{"compound": "Co", "space_group": "Fm-3m", "experimental value": "Young's modulus = 199.7 GPa (β (fcc), 298 K), C11 = 225 GPa (298 K); Co (P63/mmc): shear modulus = 76.3 GPa", "method": "DFT-PBEsol", "mean density of states in a window of roughly ±0.2 eV centred on EF [states/eV per atom]": 1.135, "average Fermi velocity [10⁵ m/s]": 3.794, "spin polarization around the Fermi energy [%]": -73.36, "Voigt–Reuss–Hill shear modulus [GPa]": 119.0, "Young's modulus E in the Hill approximation [GPa]": 307.3, "C11 [GPa]": 341.3}
{"compound": "PdCoPt", "space_group": "I4mm", "method": "DFT (LDA)", "mean density of states in a window of roughly ±0.2 eV centred on EF [states/eV per atom]": 1.023, "average Fermi velocity [10⁵ m/s]": 3.649, "spin polarization around the Fermi energy [%]": -61.99, "maximum site-projected spin moment [μ_B]": 2.053}
{"compound": "molybdenum monoarsenide", "space_group": "I41md", "method": "DFT-PBEsol", "mean density of states in a window of roughly ±0.2 eV centred on EF [states/eV per atom]": 0.703, "average Fermi velocity [10⁵ m/s]": 3.485}
{"compound": "FePt", "space_group": "C2/m", "experimental value": "FePt (P4/mmm): ordered moment = 2.8 μB (for Fe)", "method": "DFT-PBE", "mean density of states in a window of roughly ±0.2 eV centred on EF [states/eV per atom]": 0.712, "average Fermi velocity [10⁵ m/s]": 3.740, "spin polarization around the Fermi energy [%]": -48.94, "maximum site-projected spin moment [μ_B]": 3.002}